Computed values

DFT-PBE run on CsRbCaZnBr6 (F-43m) finished: mean electronic relative permittivity = 3.408
DFT-PBEsol run on wolframite-type InTaO4 finished: mean electronic relative permittivity = 4.957, long-wavelength refractive index (mean over directions) = 2.226
DFT (LDA) run on KHF2 (I4/mcm, tetragonal) finished: mean electronic relative permittivity = 2.027, long-wavelength refractive index (mean over directions) = 1.424, birefringence (extraordinary less ordinary index) = -0.021; vs experimental value: refractive index 1.352 (at 589 nm, middle principal value)
DFT-PBEsol run on zinc-blende AlN finished: mean electronic relative permittivity = 4.606; vs experimental value: electronic permittivity 4.2 (zinc blende)
DFT-PBEsol run on Mg2PBr (P-6m2, hexagonal) (remark: doubtful) finished: mean electronic relative permittivity = 6.072, long-wavelength refractive index (mean over directions) = 2.464
DFT-PBEsol run on Sc3InAlN5 (R3m) (remark: doubtful) finished: mean electronic relative permittivity = 9.850, long-wavelength refractive index (mean over directions) = 3.138
DFT-PBE run on Be3ZnSTe2Se (Cm, monoclinic) finished: mean electronic relative permittivity = 6.960
DFT-PBE run on ordered LiI0.5Cl0.5 (P4/mmm, tetragonal) finished: mean electronic relative permittivity = 3.493, long-wavelength refractive index (mean over directions) = 1.869, birefringence (extraordinary less ordinary index) = -0.040
DFT-PBE run on B6AsP2Sb3 (P31m, trigonal) (remark: doubtful) finished: mean electronic relative permittivity = 10.46, long-wavelength refractive index (mean over directions) = 3.235
DFT-PBE run on cubic perovskite CsCaCl3 (Pm-3m, cubic) finished: mean electronic relative permittivity = 2.701, long-wavelength refractive index (mean over directions) = 1.643, birefringence (extraordinary less ordinary index) = 0.000; vs experimental value: refractive index 1.603 (at 589 nm)
r²SCAN+D3(BJ)-ATM run on ordered Na0.5Li0.5H (P4/mmm, tetragonal) finished: mean electronic relative permittivity = 3.201
DFT-PBE run on CdPdO2 (Pmna, orthorhombic) (remark: doubtful) finished: mean electronic relative permittivity = 8.960, long-wavelength refractive index (mean over directions) = 2.993
DFT-r2SCAN run on Mg4SnSiO8 (F-43m, cubic) finished: mean electronic relative permittivity = 3.164, long-wavelength refractive index (mean over directions) = 1.779, birefringence (extraordinary less ordinary index) = 0.000
DFT-PBE run on ordered Mg0.5Zn0.5Se (P63mc, hexagonal) finished: mean electronic relative permittivity = 5.883
DFT-PBE run on LuAlO3 (R-3c) finished: mean electronic relative permittivity = 4.072, long-wavelength refractive index (mean over directions) = 2.018, birefringence (extraordinary less ordinary index) = -0.042; vs experimental value: LuAlO3 (Pnma): refractive index 1.94 (298 K, Ce-activated)
DFT-PBE run on CaRh2O4 (Fd-3m, cubic) finished: mean electronic relative permittivity = 7.193
DFT-PBEsol run on Y4O4TeSe (Cmmm, orthorhombic) finished: mean electronic relative permittivity = 6.772, long-wavelength refractive index (mean over directions) = 2.602
DFT-r2SCAN run on NaLiNb2O6 (R3, rhombohedral) finished: mean electronic relative permittivity = 4.767, long-wavelength refractive index (mean over directions) = 2.183, birefringence (extraordinary less ordinary index) = -0.076
DFT-PBEsol run on HfSnO4 (Pmmm) finished: mean electronic relative permittivity = 4.581, long-wavelength refractive index (mean over directions) = 2.140
DFT-PBEsol run on SnO2 (P3221) finished: mean electronic relative permittivity = 3.966, long-wavelength refractive index (mean over directions) = 1.992; vs experimental value: SnO2 (P42/mnm): electronic permittivity 4.05 (average over crystal directions), refractive index 2 (at 589 nm)
DFT-PBE run on Cs2PdHgI6 (I4/mmm) (remark: doubtful) finished: mean electronic relative permittivity = 6.448, long-wavelength refractive index (mean over directions) = 2.539
DFT-PBE run on B6P5N (P31m) (remark: doubtful) finished: mean electronic relative permittivity = 8.906, long-wavelength refractive index (mean over directions) = 2.984
DFT-PBEsol run on Ga2AsBr (Pmn21) (remark: doubtful) finished: mean electronic relative permittivity = 10.67, long-wavelength refractive index (mean over directions) = 3.266
DFT-PBE run on LiGeSiN3 (Cm, monoclinic) finished: mean electronic relative permittivity = 4.719, long-wavelength refractive index (mean over directions) = 2.172
PBE+D3(BJ) run on TeO3 (C2/m, monoclinic) finished: mean electronic relative permittivity = 3.702, long-wavelength refractive index (mean over directions) = 1.924
DFT-PBEsol run on B1 SrS finished: mean electronic relative permittivity = 4.848, long-wavelength refractive index (mean over directions) = 2.202, birefringence (extraordinary less ordinary index) = 0.000; vs experimental value: electronic permittivity 4.36 (rock-salt), refractive index 2.107 (at 589 nm, tabulated sodium D-line value)
r²SCAN+D3(BJ) run on Lu2O3 (R-3c, rhombohedral) finished: mean electronic relative permittivity = 3.979, long-wavelength refractive index (mean over directions) = 1.995, birefringence (extraordinary less ordinary index) = -0.057; vs experimental value: Lu2O3 (Ia-3): electronic permittivity 4, refractive index 1.9349 (at 589 nm)
DFT-PBEsol run on BaSrTi2O6 (Fm-3m) finished: mean electronic relative permittivity = 6.579, long-wavelength refractive index (mean over directions) = 2.565, birefringence (extraordinary less ordinary index) = 0.000; vs experimental value: Ba0.5Sr0.5TiO3 (alloy, Pm-3m): electronic permittivity 5.37 (298 K, square of refractive index, film deposited at 0% OMR, refractive index squared), refractive index 2.37 (film, at 600 nm, 298 K)
DFT-PBE run on rock-salt LiF finished: mean electronic relative permittivity = 2.054, long-wavelength refractive index (mean over directions) = 1.433, birefringence (extraordinary less ordinary index) = 0.000; vs experimental value: electronic permittivity 1.92 (rock salt), refractive index 1.36 (at 3500 nm)
DFT-PBEsol run on Be2SeS (P-4m2) finished: mean electronic relative permittivity = 5.776, long-wavelength refractive index (mean over directions) = 2.403, birefringence (extraordinary less ordinary index) = 0.001
DFT-r2SCAN run on MgSnPbBr6 (P312, trigonal) finished: mean electronic relative permittivity = 4.623, long-wavelength refractive index (mean over directions) = 2.150
DFT-PBE run on MgCdSn2O6 (Cm) (remark: doubtful) finished: mean electronic relative permittivity = 4.307, long-wavelength refractive index (mean over directions) = 2.075